When CuO [No. 131] (-1.5% (001) biaxial strain) is calculated with PBEsol+D3(BJ), the calculated band gap is 0.00 eV.
When Ga3Al3P4As2 [Pmm2] (+2% uniaxial strain along [010], other dimensions held) is calculated with HSE06@PBE, the calculated band gap is 1.93 eV.
We ran HSE06@PBE on NbTaLi₂O₆ [No. 146] and found that its calculated band gap is 5.46 eV.
We ran DFT-HSE06 on AlSi₂NbO₈ [No. 119] and found that its calculated band gap is 4.70 eV.
We ran rev-vdW-DF2 on SnGe3Se4 [Pm] (+1.5% uniaxial strain along [010], other dimensions held) and found that its calculated band gap is 0.71 eV.
We ran DFT-HSE06 on HfPbO₃ [No. 160] and found that its calculated band gap is 4.11 eV. In the lab, HfPbO3 (perovskite, Pbam) shows a band gap of 3.4 eV (optical measurement).
We ran DFT-r2SCAN on diamond-cubic Ge and found that its calculated band gap is 0.32 eV.
We ran HSE06@PBE on InAlN2 [P3m1] and found that its calculated band gap is 2.05 eV. Measurements on Al0.5In0.5N (alloy, wurtzite, P63mc) find an optical gap of 2.56 eV (film, sputtered on sapphire, degenerate n-type 10^20-10^21 cm-3, Burstein-Moss shifted).
We ran GW (G0W0 from LDA) on wurtzite ZnO [No. 186] and found that its calculated band gap is 2.43 eV. When it is measured, the band gap is 3.2 eV (wurtzite).
When Ga₂In₂AsSb₃ [No. 160] is calculated with DFT-r2SCAN, the calculated band gap is 0.00 eV.
When HfTiGe2Si2 [C2] (+1.6% uniaxial strain along [001]) is calculated with DFT-PBEsol, the calculated band gap is 0.00 eV.
We ran DFT (LDA) on LaAlH6 [R-3m] and found that its calculated band gap is 2.26 eV.
When CaSi₂ [No. 191] (lattice parameters set to BaSi₂ values) is calculated with revPBE, the calculated band gap is 0.00 eV. In the lab, unstrained CaSi2 (6-layer polytype, R-3m) shows a band gap of 0 eV (metallic, no gap).
We ran PBE0 on CsCl-type TlBr [No. 221] and found that its calculated band gap is 3.30 eV. When TlBr (Pm-3m) is measured, the band gap is 2.68 eV (cubic, 298 K).
When PtRb₂C₂ [No. 164] is calculated with DFT (LDA), the calculated band gap is 1.10 eV.
We ran PBE+D3(BJ) on In₆TeSe₂S₃ [No. 8] (-3.6% [100] uniaxial strain, lateral dimensions fixed) and found that its calculated band gap is 0.62 eV.
We ran GW (G0W0 from PBE) on GeSi₅ [No. 119] (-1% (110) biaxial strain) and found that its calculated band gap is 0.91 eV.
When VWO₄ [No. 31] is calculated with rSCAN, the calculated band gap is 0.00 eV.
When NbKO₃ [No. 221] (uniaxially strained by -1.2% along [111]) is calculated with GW (G0W0 from PBE), the calculated band gap is 2.34 eV.
We ran HSE06@PBE on SiSbAsO7 [P63] (at 20 GPa) and found that its calculated band gap is 4.00 eV.
We ran HSE06@PBE on SiO₂ [No. 9] (-3.6% [010] uniaxial strain, lateral dimensions fixed) and found that its calculated band gap is 7.62 eV. In experiments on unstrained SiO2 (α-quartz, P3121), the band gap is 8.9 eV.
We ran DFT-PBE on AlGaN₂ [No. 156] (+1.5% (112̄0) biaxial strain) and found that its calculated band gap is 2.42 eV.
We ran HSE06@PBE on GaB3N3P [P3m1] and found that its calculated band gap is 1.02 eV.
We ran WC on Ni₂CdO₄ [No. 227] (nonmagnetic calculation) and found that its calculated band gap is 0.00 eV.